Fe2CoNi(110) surface in P4/mmm, 6.2 Å film by DFT-PBE -> spin polarization ratio near the Fermi energy -53.07 %, maximum spin magnetic moment on a single atom 2.964 μ_B
CoAl(11-20) surface in P-6m2, 6.8 Å film by DFT-PBEsol (remark: doubtful) -> spin polarization ratio near the Fermi energy -31.64 %
MnCo2Ge in Fm-3m, Ni substituting for Co, 6.25% Ni by DFT-PBE (remark: doubtful: the average over energy may be far from the value at the Fermi level itself, and can even change the other way) -> spin polarization ratio near the Fermi energy 50.13 %
brucite-type H2CoO2, 2D form, 1 layer by r2SCAN+rVV10 -> spin polarization ratio near the Fermi energy -100 %, maximum spin magnetic moment on a single atom 2.708 μ_B
Sr3VRuO7 in I4mm, neutral vanadium interstitial, 24-atom cell by DFT-PBE -> spin polarization ratio near the Fermi energy 67.53 %
fcc Co by DFT-PBEsol -> spin polarization ratio near the Fermi energy -68.47 %, maximum spin magnetic moment on a single atom 1.734 μ_B [measured: Co (cubic close-packed (fcc), nanocrystalline, Fm-3m): ordered moment = 1.8 μB (film, 21.6 nm, for Co, 300 K, SQUID magnetometry)]
L10 NiFe in P4/mmm, (110) surface, 10.5 Å film by WC (remark: doubtful) -> spin polarization ratio near the Fermi energy -55.64 %
TaNbCo6 in P4/mmm, Cu substituting for Co (next to 8 Co and 4 Ta), 16.7% Cu by DFT-PBE (remark: doubtful) -> spin polarization ratio near the Fermi energy -19.55 %
CrMnSb2 in Pnnm by DFT (r2SCAN) (remark: doubtful: the average over energy may be far from the value at the Fermi level itself, and can even change the other way) -> spin polarization ratio near the Fermi energy 14.72 %
CsMoFeP2(100) surface in I-4m2, 5.9 Å film by DFT-PBE -> spin polarization ratio near the Fermi energy -35.13 %, maximum spin magnetic moment on a single atom 2.254 μ_B
FeMn(110) surface in Pm-3m, 5.9 Å film by DFT-PBEsol -> spin polarization ratio near the Fermi energy 25.42 %
rock-salt HoS(110) surface, 3.9 Å film by revPBE -> spin polarization ratio near the Fermi energy 59.08 %, maximum spin magnetic moment on a single atom 4.784 μ_B